Simulation summary

According to EV93, In3Al2P4Sb [No. 160] has a calculated Eg of 0.80 eV.

As measured, GaAl2N3 (alloy, P63mc) has a band gap of 4.87 eV (film, optical transmittance and reflectance). At the DFT (LDA) level, GaAl2N3 [No. 71] (ε_[010] = -2.4%, uniaxial) shows a calculated Eg of 2.56 eV.

According to DFT-HSE06, YTiAl4 [No. 216] has a calculated Eg of 0.00 eV.

At the optB86b-vdW level, W2Ti2S7Se [P3m1] shows a calculated Eg of 0.00 eV.